DFT results

Compound  Symmetry  System  Method  Remark  Result  lab value
NaLaVO4  I4mm  spins alternating (001) planes  DFT (PBE)  -  mass density 5.194 g/cm³; average distance from each atom to its closest neighbor 2.047 Å  -
Ga4 S1 Se1 Te2  -  nanosheet, uniaxial strain of -1% parallel to the shortest primitive vector  DFT (PBEsol)  doubtful  E_vac − E_CBM 4.0 eV  -
Mg1 S4 Te2 Zn5  P3m1  (0001) biaxial strain, ε = +4.5%  DFT (PBEsol)  -  conduction-band effective mass 0.14 m_0  -
Au1 Ga1 Li2  F4̄3m  -  DFT (PBE)  -  a 6.254 Å; mass density 7.617 g/cm³; average distance from each atom to its closest neighbor 2.708 Å  a = 6.188 Å
alpha-TeO2  P41212  +1.5% biaxial strain in the (100) plane  DFT (PBEsol)  -  conduction-band effective mass 0.92 m_0  -
BaPbSn2O6  P4/mmm  -  HSE06@PBE  -  calculated Eg 2.8 eV  -
alpha-Si3N4  P31c  -  GFN1-xTB (tight binding)  -  volume per atom 11 A^3/atom  volume = 10.49 Å³/atom (diffraction)
CaF2-type CoSi₂  -  [110], [001] shear strain component = +2.25%  PET-MAD-S 1.6 (machine-learned potential)  -  strain energy 1.609 meV atom⁻¹; shear stress σs 1.886 GPa  -
cubic ScLaO₃  -  in the ScInO₃ lattice  hybrid DFT (HSE06)  -  calculated Eg 4.2 eV  unstrained ScLaO3 (Pnma): band gap = 6.0 eV (onset of optical conductivity)
C2 Hf1 N2 Ti5  C2  -  DFT (PBEsol)  -  volume per atom 12 A^3/atom  -
Ge1 Si2 Ti2 Zr1  Cmmm  under 5 GPa  DFT (PBEsol)  -  volume per atom 15 A^3/atom  -
Al1 N4 Sc2 Y1  C2/m  -  DFT (PBEsol)  -  E_form -1.7 eV atom⁻¹  -
ZnMnF4  P4/mmm  -  CHGNet 0.3.0 (machine-learned potential)  -  volume per atom 12 A^3/atom  -
cubic WO₃  -  (110) biaxial strain, ε = -3%  DFT (PBEsol)  -  calculated Eg (direct) 1.285 eV  unstrained WO3 (P21/c): smallest direct gap = 3.5 eV (direct optical gap, photoelectrochemical)
Cd2 S3 Se1 Zn2  P3m1  -  DFT (PBE)  -  volume per atom 24 A^3/atom  -
Ga1 Nb1 O6 Pb2  P4/mmm  -  MACE-MPA-0 (machine-learned potential)  -  single-crystal elastic constant C44 65.08 GPa  -
Ag3 Co3 Sn2  R3m  ferromagnetic  DFT (PBE)  -  a 4.449 Å; unit-cell edge length c 22.21 Å; mass density 9.652 g/cm³; average distance from each atom to its closest neighbor 2.672 Å  -
Mo1 S2 Se2 W1  P3m1  -  vdW-DF-C09  -  harmonic average of the effective mass of holes over crystal directions 0.770 m_0  -
C2 Ga1 Ta1  R3m  -  DFT (PBE)  -  mass density 8.221 g/cm³; average distance from each atom to its closest neighbor 2.033 Å; a 3.441 Å; unit-cell edge length c 16.23 Å; mean distance between the tantalum site and the 4 closest atoms 2.063 Å  -
Al1 Ga3 O6  Cm  under 8 GPa  PBE0@PBE  -  calculated Eg (direct) 5.446 eV  Al0.5Ga1.5O3 (alloy, monoclinic beta, C2/m): band gap = 5.15 eV (film, XPS energy loss onset)
Li3Ag3Sn2  Pmm2  -  SevenNet-0 (machine-learned potential)  -  E_form -0.3 eV atom⁻¹  -
Co1 Mo1  P6̄m2  in the MoRu lattice  DFT (PBE)  -  magnetic moment 0.5 μB per atom  -
Al1 Ga1 N2  P3m1  biaxially strained by +1.5% in the (0001) plane, cell otherwise fixed  TPSS  -  calculated Eg 2.5 eV  -
Cd1 Mg1 O6 Sn2  R3  under 5 GPa  DFT (PBEsol)  -  volume per atom 12 A^3/atom  -
TiPtTe4  P2/m  -  PBE+D3(BJ)  -  volume per atom 25 A^3/atom  -
γ-Li₃AsO₄  Pnma  biaxially strained by +1.5% in the (001) plane, cell otherwise fixed  PBE0@PBE  -  calculated Eg 6.7 eV  -
Ge1 O4 Si1  Cmmm  (001) biaxial strain, ε = -3%  DFT (PBE)  -  strain energy 21.29 meV atom⁻¹; half-trace of the in-plane stress tensor (compression negative) -13.61 GPa  -
Al3 In1 N4  P3m1  under 5 GPa  GLLB-SC  -  conduction-band effective mass 0.33 m_0  -
TaNb3C4  Pmm2  +2.4% biaxial strain in the (100) plane  DFT (r2SCAN)  -  N(E) within ~0.4 eV of EF 0.221 states/eV per atom  -
MAX-phase Nb₂GaC  -  -  DFT (r2SCAN)  -  calculated Eg 0.0 eV  -
Hf3 N8 V5  Pmm2  -  PET-OMat-S (machine-learned potential)  -  Voigt–Reuss–Hill shear modulus 140.5 GPa; Hill-averaged Young's modulus 359.5 GPa; Poisson's ratio (Hill) 0.279; polycrystalline longitudinal elastic wave velocity vl 6.925 km/s; isotropic aggregate VS 3.832 km/s; Debye temperature derived from elastic moduli 594.2 K  -
Al2 Ga1 P3  P3m1  -  DFT (LDA)  -  conduction-band effective mass 0.33 m_0  -